BaW6Br11Cl3 (space group R3), (01-15) surface; DFT-r2SCAN; surface energy: 0.20 J/m2
Pb3O4 (space group P42/mbc); DFT-r2SCAN; lattice thermal conductivity in its best direction at 300 K by the Boltzmann equation in r2SCAN: 2.18 W/(m K)
AgPbO2 (space group R-3m); r2SCAN, from the optical spectrum; plasma energy of the free electrons: 2.43 eV
cubic Ba2ScSbO6(100) (space group Fm-3m, No. 225); DFT-r2SCAN; surface energy: 1.23 J/m2
rhombohedral CuS (space group R-3m, No. 166); r2SCAN+D4; formation energy: -0.16 eV/atom [measured: CuS (hexagonal, P63/mmc): formation enthalpy -53 kJ/mol]
hexagonal Ga3AsP3H3 (space group P6_3mc, No. 186), no spin; HSEsol; volume: 17.2 Å³/atom
cubic Mo4SiO8 (space group F-43m, No. 216), temperature: 900, bands: hse06, carriers: electrons, doping: 19; perturbation theory (r2SCAN); electronic permittivity, as AMSET was given it: 6.7
hexagonal TlScSe2(0001) (space group P6_3/mmc, No. 194); DFT-r2SCAN; surface energy: 0.19 J/m2
rhombohedral CsSbO3 (space group R-3, No. 148); DFT-HSE06; formation energy: -1.55 eV/atom
zinc-blende CdS (space group F-43m); r2SCAN+rVV10; volume: 25.0 Å³/atom [measured: volume 24.81 Å³/atom (diffraction)]
Ba2Sc2O5 (space group Pbam); first-order quasi-harmonic phonons in HSE06 (with r2SCAN's k-mesh correction); volume at 300 K with vibrations by HSE06: 15.79 Å³ per atom; share of the positive part of the expansion at 300 K that modes with a negative Grüneisen parameter cancel, by HSE06: 0.00 %
cubic Si5As6H2 (space group I-43m, No. 217); evGW0 from r2SCAN; least direct gap by evGW0: 2.48 eV